DFT results

compound  space group  system  expt.  theory  result
Ti₂CaO₄  Cmcm  uniaxial strain ∥ [010]: +1.6%  Ti2CaO4 (Cmcm): a = 3.136, b = 9.727, c = 9.976 Å (diffraction, on the paper's own axes)  DFT (PBE)  cell parameter a 3.057 angstrom; length of lattice vector b 9.968 angstrom; c 10.09 angstrom; calculated density 4.318 g/cm³; average distance from each atom to its closest neighbor 2.062 angstrom; shortest center-to-vertex distance in the Ti coordination polyhedron 1.971 angstrom
NaCl-type cesium chloride  -  -  CsCl (CsCl type, Pm-3m): band gap = 8.3 eV (mostly low-temperature values)  HSE06@PBE  theoretical lowest direct bandgap 6.116 eV